Computed values

compound	space group	system	functional	remark	result	measured
Au2RhY	I4/mmm	-	LDA	-	Debye temperature from elastic wave velocities 270.3 K	-
Ni3Pt	Cmmm	V_Ni^{0} center (site 2 of 3), 32-atom simulation cell	r²SCAN	-	near-Fermi-level density of states (DOS, window half-width ≈ 0.4 eV) 1.099 states/eV per atom; spin polarisation near the Fermi level -71.63 %; total spin moment ms of the cell 21.65 μB; highest spin magnetic moment among all atomic sites 0.904 μB	-
A15 niobium-germanium	-	Li_Ge center, 1/8 substitution	SCAN+rVV10	doubtful: it includes the strain energy of another functional's geometry	substitution energy 3.1 eV	-
Ga6PSb5	P3m1	-	HISS	-	calculated HOMO-LUMO gap 0.028 eV	-
BaSrPdAg3Ga4	I212121	-	r²SCAN	-	formation energy -0.4 eV/atom	-
Au3Sb2	Ibam	Sn_Sb center, 1/12 substitution	r²SCAN	-	near-Fermi-level density of states (DOS, window half-width ≈ 0.4 eV) 0.387 states/eV per atom	-
nickel selenite	Pnma	-	LDA	not the ground state	highest spin magnetic moment among all atomic sites 1.553 μB	ordered moment 2.11 μB (for Ni, 2.3 K, neutron powder diffraction)
SSb4Te2	R-3m	Sb_Te^{0} center, 28-atom simulation cell	r2SCAN+D3(BJ)	-	average outward relaxation of the first-neighbor shell around the defect -0.124 Å; maximum host-atom displacement 0.162 Å	-